tetragonal TiMo5Ga2 [No. 115] / DFT-r2SCAN / K_0 222 GPa
tetragonal Zr2CuZn [No. 123] / DFT-r2SCAN / K_0 118 GPa
GeVO4 [I41md] / r2SCAN+U / K_0 259 GPa
trigonal Mg6Ag2Zn [No. 164] / DFT-r2SCAN / K_0 54 GPa
tetragonal TiTaO4 [No. 109] / r2SCAN+U / K_0 225 GPa
orthorhombic Hf3Zr3In2 [No. 47] / DFT-r2SCAN / K_0 105 GPa
tetragonal Ba2AgInO4 [No. 123] / DFT-r2SCAN / K_0 88 GPa
monoclinic Fe3NiAs4 [No. 6] / DFT-r2SCAN / K_0 100 GPa
RuBrF3 [Cmmm] / r2SCAN+rVV10 / K_0 22 GPa
TiAuGa [P63/mmc] / DFT-r2SCAN / K_0 133 GPa
trigonal BaSrAu2P2 [No. 164] / DFT-r2SCAN / K_0 67 GPa
tetragonal LaCoCuP2 [No. 119] / DFT-r2SCAN / K_0 104 GPa
hexagonal NiZn2Al [No. 194] / DFT-r2SCAN / K_0 124 GPa
La2CoPt3Ge4 [P-4m2] / DFT-r2SCAN / K_0 129 GPa
hexagonal La5Bi3 [No. 193] / r2SCAN+rVV10 / K_0 54 GPa
triclinic ZnMn3O10 [No. 2] / r2SCAN+U+rVV10 / K_0 44 GPa
cubic BaRuAl3 [No. 221] / DFT-r2SCAN / K_0 79 GPa
monoclinic AgBSe2 [No. 9] / DFT-r2SCAN / K_0 26 GPa
tetragonal V4SiSb2 [No. 140] / DFT-r2SCAN / K_0 89 GPa
monoclinic Sc2Rh3Zn2 [No. 12] / DFT-r2SCAN / K_0 128 GPa
Si2Te [Cmcm] / r2SCAN+rVV10 / K_0 38 GPa
orthorhombic yttrium orthoaluminate [No. 74] / DFT-r2SCAN / K_0 207 GPa [experiment: YAlO3 (Pnma): bulk modulus 204 GPa (room-temperature measured value quoted from Poirier)]
trigonal AgSb(PO4)2 [No. 147] / DFT-r2SCAN / K_0 40 GPa
Ca2CuGeSi2 [Fmmm] / DFT-r2SCAN / K_0 70 GPa